{"formula": "HgCuAgGeS4", "sg": "No. 82", "xc": "HSE06 hybrid DFT", "cell length a [Å]": 5.609, "cell parameter along the c axis [Å]": 11.01, "ρ [g/cm³]": 5.492, "mean nearest-neighbour (NN) spacing [Å]": 2.329, "min. S–1NN distance [Å]": 2.236, "longest S bond length in the first coordination shell [Å]": 2.585}
{"formula": "Ga4GeSb2Se", "sg": "No. 121", "xc": "r2SCAN meta-GGA", "cell length a [Å]": 5.948, "cell parameter along the c axis [Å]": 11.91, "ρ [g/cm³]": 5.313, "mean nearest-neighbour (NN) spacing [Å]": 2.517}
{"formula": "Cs4Se2TeS3", "sg": "P1", "case": "P1 order with 75% unlike pairs", "xc": "HSE06 hybrid DFT", "cell length a [Å]": 6.997, "unit cell dimension b [Å]": 7.055, "cell parameter along the c axis [Å]": 8.516, "ρ [g/cm³]": 3.837, "mean nearest-neighbour (NN) spacing [Å]": 2.804}
{"formula": "Pt5S2Se4Te4", "sg": "No. 156", "xc": "r2SCAN+D3(BJ)", "cell length a [Å]": 3.832, "ρ [g/cm³]": 9.493, "mean nearest-neighbour (NN) spacing [Å]": 2.561}
{"formula": "D019 SnTi3", "xc": "r2SCAN meta-GGA", "cell length a [Å]": 5.891, "cell parameter along the c axis [Å]": 4.753, "ρ [g/cm³]": 6.099, "mean nearest-neighbour (NN) spacing [Å]": 2.916, "min. Ti–1NN distance [Å]": 2.910, "longest Ti bond length in the first coordination shell [Å]": 2.981, "measured": "a = 5.9 Å (Ni3Sn type), density 6 g/cm³"}
{"formula": "Ti3Hf2CN4", "sg": "No. 107", "case": "-3% biaxial strain in the (110) plane", "xc": "DFT (PBEsol)", "cell length a [Å]": 3.057, "cell parameter along the c axis [Å]": 21.18, "ρ [g/cm³]": 9.547, "mean nearest-neighbour (NN) spacing [Å]": 2.057, "min. C–1NN distance [Å]": 2.032, "longest C bond length in the first coordination shell [Å]": 2.208}
{"formula": "Ni5Au3", "sg": "No. 119", "case": "no spin", "xc": "r2SCAN meta-GGA", "cell length a [Å]": 3.703, "cell parameter along the c axis [Å]": 15.28, "ρ [g/cm³]": 14.02, "mean nearest-neighbour (NN) spacing [Å]": 2.580}
{"formula": "C12H8O4S4", "sg": "C2221", "xc": "r2SCAN+D3(BJ)", "cell length a [Å]": 3.938, "unit cell dimension b [Å]": 29.76, "cell parameter along the c axis [Å]": 10.25, "ρ [g/cm³]": 1.904, "mean nearest-neighbour (NN) spacing [Å]": 1.262, "min. O–1NN distance [Å]": 0.974, "measured": "a = 3.999, b = 29.96, c = 10.493 Å (293 K, diffraction, on the paper's own axes)"}